{"formula": "HgZnTe2", "sg": "R-3m", "xc": "DFT (PBE)", "remark": "doubtful: it includes the strain energy of another functional's geometry", "ΔH_f [eV/atom]": -0.10}
{"formula": "Ti2SiGe", "sg": "P-6m2", "case": "-2.4% biaxial strain in the (0001) plane, other dimensions held", "xc": "optB88-vdW", "softest optical mode frequency at q = 0 (negative if unstable) [cm-1]": 186.3}
{"formula": "SbTeI", "sg": "P21/c", "xc": "r2SCAN+D3(BJ)", "theoretical density [g/cm3]": 5.502, "average nearest-neighbor distance ⟨d_NN⟩ [Å]": 2.907, "lattice parameter a [Å]": 7.516, "length of lattice vector b [Å]": 8.584, "c-axis lattice parameter [Å]": 7.521, "angle between the a and c axes of the conventional cell [deg]": 110.6, "experiment": "SbTeI (orthorhombic): density 5.96 g/cm³ (X-ray density)"}
{"formula": "VNbO5", "sg": "Cm", "case": "+3% biaxial strain in the (001) plane", "xc": "DFT (PBE)", "directionally averaged hole effective mass (harmonic mean) [m₀]": 2.210, "E_strain [meV atom⁻¹]": 21.30, "mean in-plane stress σ_∥ (positive = tensile) [GPa]": 7.778}
{"formula": "NbZrSr2O6", "sg": "P4/mmm", "case": "at 4 GPa", "xc": "SevenNet-0 (machine-learned potential)", "V/N [Å3/atom]": 13.9}
{"formula": "SnGeSb4Te8", "sg": "Cm", "case": "+2% uniaxial strain along [001]", "xc": "PBEsol0", "remark": "doubtful: the step to a band edge, which was taken from another method's bands, may not hold here", "calculated smallest direct gap [eV]": 1.264}
{"formula": "Mn2BaO3", "sg": "Cmmm", "xc": "DFT (PBE)", "density of states N(E) averaged over approximately E_F ± 0.2 eV [states/eV per atom]": 0.342, "spin polarization ratio near the Fermi energy [%]": -23.24, "largest on-site spin moment [Bohr magnetons]": 3.540, "experiment": "Mn2BaO3 (monoclinic low-temperature antiferromagnetic phase, C2/m): ordered moment 4.7 μB (for Mn, neutron powder diffraction)"}
{"formula": "1T-TiSe2", "xc": "r2SCAN+rVV10", "softest optical mode frequency at q = 0 (negative if unstable) [cm-1]": 144.4}
{"formula": "ordered Hf0.5Ti0.5Te2", "sg": "P-3m1", "xc": "DFT (LDA)", "density of states N(E) averaged over approximately E_F ± 0.2 eV [states/eV per atom]": 0.384}
{"formula": "SnNiAg2", "sg": "Pmmn", "case": "at 20 GPa", "xc": "DFT (PBE)", "V/N [Å3/atom]": 15.1}
{"formula": "Pd3Rb2S4", "sg": "Fddd", "xc": "LAK", "directionally averaged hole effective mass (harmonic mean) [m₀]": 4.568}
{"formula": "Ni2Co4FeMn", "sg": "P3m1", "case": "+2% biaxial strain in the (0001) plane, other dimensions held", "xc": "WC", "calculated band gap [eV]": 0.00}